With DFT (PBEsol), we obtain for tetragonal ordered GaP0.25As0.25Sb0.5 in I-42m a V/N of 24.8 Å^3/atom.
Experimentally, unstrained BAs (F-43m) has a volume of 13.63 Å³/atom (diffraction). With DFT (PBEsol), we obtain for cubic boron monoarsenide (+3% uniaxial strain along [111]) a V/N of 13.9 Å^3/atom.
As measured, unstrained SiO2 (P3221) has a volume of 12.55 Å³/atom (diffraction). With PBE+D3(BJ), we obtain for β-cristobalite SiO2 in I-42d (+1.5% biaxial strain in the (001) plane) a V/N of 13.8 Å^3/atom.
Calculations on Na3ScIn2S6 in C2/m with PET-OMAD-S (machine-learned potential) yield a V/N of 20.5 Å^3/atom.
Experiment gives CuGaO2 (R-3m) a volume of 11.32 Å³/atom (diffraction). Calculations on delafossite copper(I) gallium oxide with PBEsol+D3(BJ) yield a V/N of 11.0 Å^3/atom.
Experimentally, unstrained Lu (P63/mmc) has a volume of 29.69 Å³/atom (diffraction). Calculations on Lu in P63/mmc (-2% uniaxial strain along [0001]) with PET-OMAD-S (machine-learned potential) yield a V/N of 26.7 Å^3/atom.
Experiment gives CaAl2Ge2 (P-3m1) a volume of 21.68 Å³/atom (293 K, diffraction). Calculations on trigonal calcium aluminum germanide (CaAl2Ge2) in P-3m1 with DFT (PBEsol) yield a V/N of 21.1 Å^3/atom.
As measured, unstrained ScN (Fm-3m) has a volume of 11.39 Å³/atom (diffraction). With DFT (PBEsol), we obtain for rock-salt ScN in Fm-3m (+2% uniaxial strain along [001]) a V/N of 11.3 Å^3/atom.
With PBEsol+D3, we obtain for trigonal ordered Mg0.5Zn0.5O in P3m1 a V/N of 11.8 Å^3/atom.
Calculations on trigonal Co-Ti-Al compound CoTiAl3 in P3m1 with DFT (PBEsol) yield a V/N of 15.5 Å^3/atom.
With DFT-LDA, we obtain for cubic Lu-Zn-Sn compound LuZnSn in F-43m a V/N of 21.2 Å^3/atom.
Experiment gives Cu (Fm-3m) a volume of 11.81 Å³/atom (diffraction). With DFT (PBE), we obtain for fcc copper a V/N of 12.0 Å^3/atom.
With PW91, we obtain for trigonal yttrium scandium aluminum nitride (YScAlN3) in P3m1 (-2% biaxial strain in the (0001) plane) a V/N of 11.1 Å^3/atom.
In the lab, Sr2NI (R-3m) shows a volume of 26.83 Å³/atom (diffraction). With DFT (PBEsol), we obtain for rhombohedral Sr2NI (strontium nitride iodide) in R-3m a V/N of 26.2 Å^3/atom.
Calculations on tetragonal ordered ZnSe0.25Te0.75 in P-4m2 with Stillinger-Weber (force field) yield a V/N of 26.9 Å^3/atom.
When RbO3I (Pm-3m) is measured, the volume is 18.47 Å³/atom (diffraction). Calculations on rhombohedral RbO3I in R3m with optB88-vdW yield a V/N of 18.4 Å^3/atom.
Calculations on cubic Sc4Se3N in Pm-3m with DFT (PBE) yield a V/N of 18.4 Å^3/atom.
In the lab, FeS2 (Pnnm) at ambient pressure shows a volume of 13.61 Å³/atom (diffraction). With DFT (PBEsol), we obtain for orthorhombic ferrous disulfide (at 15 GPa) a V/N of 12.1 Å^3/atom.
As measured, Nb3Ir (Pm-3n) has a volume of 16.89 Å³/atom (diffraction). Calculations on cubic Nb-Ir compound Nb3Ir in Pm-3n with DFT (PBEsol) yield a V/N of 16.7 Å^3/atom.
Calculations on trigonal In-Au-Pd-Sn compound InAuPdSn in P3m1 with DFT-LDA yield a V/N of 20.2 Å^3/atom.
When VB2 (P6/mmm) is measured, the volume is 7.93 Å³/atom (295 K, diffraction). Calculations on hexagonal vanadium diboride with DFT (PBEsol) yield a V/N of 7.7 Å^3/atom.
Experiment gives NaCl (Fm-3m) at ambient pressure a volume of 22.43 Å³/atom (diffraction). Calculations on rock-salt NaCl in Fm-3m (at 2 GPa) with PET-MAD-S 1.6 (machine-learned potential) yield a V/N of 20.7 Å^3/atom.
Experimentally, MgH2O2 (P-3m1) has a volume of 8.15 Å³/atom (diffraction). Calculations on brucite MgH2O2 with PBEsol+D3(BJ) yield a V/N of 7.6 Å^3/atom.
In the lab, unstrained Ti (P63/mmc) shows a volume of 17.66 Å³/atom (diffraction). With MEAM (force field), we obtain for alpha-titanium in P63/mmc (-1.5% biaxial strain in the (0001) plane) a V/N of 17.0 Å^3/atom.
With DFT-LDA, we obtain for cubic Ti4CN3 in Pm-3m a V/N of 9.2 Å^3/atom.
Measurements on unstrained ZnS (F-43m) find a volume of 19.09 Å³/atom (diffraction). Calculations on cubic zinc monosulfide (+1.2% biaxial strain in the (001) plane) with DFT (PBEsol) yield a V/N of 19.3 Å^3/atom.
In the lab, AlN (P63mc) shows a volume of 10.43 Å³/atom (diffraction). With r2SCAN meta-GGA, we obtain for w-aluminium nitride a V/N of 10.4 Å^3/atom.
In experiments on unstrained NaRhO2 (R-3m), the volume is 10.75 Å³/atom (diffraction). With PET-OMat-S (machine-learned potential), we obtain for O3-NaRhO2 in R-3m (+2% biaxial strain in the (11-20) plane) a V/N of 11.4 Å^3/atom.
Experimentally, Ge (Fd-3m) at ambient pressure has a volume of 22.64 Å³/atom (298 K, diffraction). With Tersoff (force field), we obtain for diamond-cubic germanium in Fd-3m (at 1.5 GPa) a V/N of 22.2 Å^3/atom.
Calculations on monoclinic Ga2AlP2N in Cm with DFT (PBEsol) yield a V/N of 16.7 Å^3/atom.
In experiments on ZnSe (F-43m) at ambient pressure, the volume is 22.55 Å³/atom (diffraction). With DFT (PBEsol), we obtain for zinc-blende ZnSe (at 1.5 GPa) a V/N of 21.8 Å^3/atom.
Experiment gives AlSb (F-43m) a volume of 28.86 Å³/atom (diffraction). Calculations on AlSb in F-43m with PBE+D3(BJ) yield a V/N of 29.3 Å^3/atom.